First-principles data

formula & symmetry & system & expt. & functional & remark & result \\
\hline
MgCdZnS$_3$ & C222$_1$, no. 20 & - & - & DFT-LDA & - & volume 21.3 Å³ per atom \\
ordered Si$_{2.5}$Ge$_{1.5}$C & Cm, no. 8 & - & - & MACE-MPA-0 (machine-learned potential) & without LO-TO splitting & top optical phonon 554 cm⁻¹ \\
In$_3$P$_2$As & P3m1, no. 156 & neutral In vacancy (site 4 of 6), 36-atom cell, chemical potentials of the pure elements & - & PET-OMAD-S (machine-learned potential) & - & defect formation energy 3.92 eV \\
HgIn & R-3m, no. 166 & neutral N interstitial, 32-atom simulation cell & - & DFT-LDA & doubtful & density of states within about 0.4 eV of the Fermi level 0.395 states/eV per atom \\
TiSnSSe3 & - & Cl substituting for S in a sheet, 1 in 6 & - & GGA-PBE & - & work function 5.77 eV \\
cubic GaSb & - & (110) slab, 6.6 Å thick film & ionisation energy = 4.76 eV (single crystal, (110) face, photoelectric threshold) & HSE & - & ionization potential 4.98 eV \\
gray As & R-3m, no. 166 & - & volume = 21.53 Å³/atom (diffraction) & PET-OMat-S (machine-learned potential) & - & volume 22.6 Å³ per atom \\
SrSnSe$_2$ & R-3m, no. 166 & (11-20) slab, 8.8 Å thick film & - & HSE06@PBE & - & electron affinity 2.34 eV \\
ordered PtSi$_{0.75}$Ge$_{0.25}$ & Pm, no. 6 & - & - & GGA-PBE & - & energy of formation -0.59 eV per atom \\
NbMnN & I4$_1$md, no. 109 & - & - & PET-OMat-S (machine-learned potential) & doubtful: it relaxed to a cell whose proportions differ from the given one's by over 8% & energy of formation -0.43 eV per atom \\
ordered AgCl$_{0.6}$Br$_{0.4}$ & Immm, no. 71 & (100) slab, 7.8 Å thick film & - & GGA-PBEsol & - & mean distance to the nearest neighbour 2.615 Å; distance between the film's outermost nuclei 6.377 Å; shortest distance between two atoms 2.570 Å \\
B20 MnSi & - & (001) slab, 6.8 Å thick film & - & GGA-PBEsol & doubtful: it includes the strain energy of another functional's geometry & surface energy 2.43 J/m² \\